DFT results

Compound  Symmetry  System  Method  Remark  Calculated bandgap energy [eV]  measured
Ba2FeO3  Immm  -  HISS  doubtful: it relaxed to a cell whose proportions differ from the given one's by over 8%  1.8  -
α-PbO2-type SnO2  Pbcn  -  LDA (VWN)  -  1.3  SnO2 (Pbcn): band gap 3.74 eV (film, optical transmission)
AgAlMo₅Ti  Pmm2, orthorhombic  -  HSE06  -  0.0  -
B₂AsP  P3m1, trigonal  superlattice period 1 + 1  GFN1-xTB (tight binding)  -  2.2  -